- cubic Ba4MgRh6Sb6 [Im-3m, cubic]: a learned potential, at 300 K with vibrations, on a structure that the potential relaxed and DFT didn't MLIP atomic volume at 300 K with phonon contributions 24.01 Å³/atom
- tetragonal Ho2AlSi2 [P4/mbm, tetragonal]: a learned potential, at 300 K with vibrations, on a structure that the potential relaxed and DFT didn't MLIP atomic volume at 300 K with phonon contributions 19.72 Å³/atom [measured: Ho2AlSi2 (Immm): volume = 19.78 Å³/atom (diffraction)]
- beta-Li2TiO3 [C2/c]: a learned potential, at 300 K with vibrations, on a structure that the potential relaxed and DFT didn't MLIP atomic volume at 300 K with phonon contributions 8.93 Å³/atom [measured: volume = 8.86 Å³/atom (diffraction)]
- Ca2Y2Sb3 [I213]: a learned potential, at 300 K with vibrations, on a structure that the potential relaxed and DFT didn't MLIP atomic volume at 300 K with phonon contributions 28.64 Å³/atom